1. K2BaIrO4 (space group I-4m2, No. 119), (001) plane strained biaxially by +2%, remaining dimensions unchanged: optB88-vdW computed Eg 0.41 eV
2. HP1-SiS2 (space group P21/c, No. 14): vdW-DF-C09 computed Eg 2.56 eV
3. NbCu7 (space group Fm-3m, No. 225), in the unit cell of CrCu7: MVS computed Eg 0.00 eV
4. CaAgZnSi2 (space group F222, No. 22), ordered F222 structure: PBEsol computed Eg 0.00 eV
5. Nb6Fe7 (space group R-3m, No. 166), at 4 GPa: r2SCAN computed Eg 0.00 eV
6. In5Ga2PSb6 (space group R3m, No. 160), (0001) biaxial strain, ε = +2%: AM05 computed Eg 0.00 eV
7. La4Ti3O12 (space group R-3, No. 148), (0001) plane strained biaxially by +1.6%, remaining dimensions unchanged: mBJ computed Eg 3.66 eV [experiment: unstrained La4Ti3O12 (R-3): band gap 3.95 eV (powder, diffuse reflectance onset)]
8. NbMoPtAl5 (space group Pmm2, No. 25): r2SCAN computed Eg 0.00 eV
9. IrNi8 (space group I4/mmm, No. 139): HSEsol computed Eg 0.00 eV
10. RbAgF6 (space group R-3, No. 148): PBEsol+D3(BJ) computed Eg 1.24 eV
11. MgHg2ZnTe4 (space group I-4, No. 82): sX-LDA computed Eg 1.18 eV
12. W2Al3C5 (space group R-3m, No. 166): PBEsol computed Eg 0.00 eV
13. cubic SrSnO3 (space group Pm-3m, No. 221), (111) plane strained biaxially by +3%, remaining dimensions unchanged: HSE03 computed Eg 2.04 eV [experiment: unstrained SrSnO3 (Pnma): band gap 3.93 eV]
14. Co4IrNiAl6 (space group P4mm, No. 99): HISS computed Eg 0.00 eV
15. HfNiAgAl (space group F-43m, No. 216): HSE12 computed Eg 0.00 eV
16. Cr5NiSe8 (space group P2/m, No. 10): HSE06 (remark: doubtful) computed Eg 0.00 eV
17. C4H7BrClNS2 (space group Cc, No. 9), at 1 GPa: B3LYP computed Eg 3.90 eV
18. TiC (space group P63/mmc, No. 194), at 2 GPa: BLYP computed Eg 0.00 eV
19. CF4 (space group Cmc21, No. 36), at 1 GPa: mTASK computed Eg 14.23 eV
20. Ca2Lu3ScO8 (space group Cm, No. 8): PBEsol computed Eg 2.78 eV
21. Na2UF8 (space group I4/mmm), +2.4% biaxial strain in the (001) plane: HSE06 computed Eg 4.89 eV
22. K2ScTlCl6 (space group R3, No. 146), ordered R3 structure with 100% unlike-atom pairs: PBE0-1/3 computed Eg 6.36 eV
23. CClN (space group I4mm, No. 107): DSH computed Eg 9.76 eV
24. Pt2HgSn4 (space group R-3m, No. 166): r2SCAN computed Eg 0.00 eV
25. Ti4Ru5Al (space group P4/mmm, No. 123), uniaxial strain ∥ [100]: -1.2%: OFR2 computed Eg 0.00 eV
26. Ta2GaCl6 (space group C2/m, No. 12): N12 (remark: doubtful: a missing or small moment may come from starting with too little spin, or none) computed Eg 0.00 eV
27. TaFeNi2 (space group I4/mmm): r2SCAN computed Eg 0.00 eV
28. MnGeO2 (space group Cmc21, No. 36), (010) biaxial strain, ε = -2%: PBEsol+DMFT computed Eg 2.21 eV
29. HfSn2S5Se (space group Cm, No. 8): HSE06 computed Eg 1.38 eV
30. C7H6N4O (space group P-1): DD-RSH-CAM computed Eg 4.93 eV
31. SrCd2YTe4 (space group Imma, No. 74), ordered Imma structure with 46% unlike-atom pairs: PBEsol computed Eg 0.00 eV
32. C24H12 (space group P21/c), at 2 GPa: HSE06+D3 computed Eg 2.94 eV [experiment: C24H12 (P21/c): optical gap 2.8 eV (film, 100 nm, electron energy-loss spectroscopy)]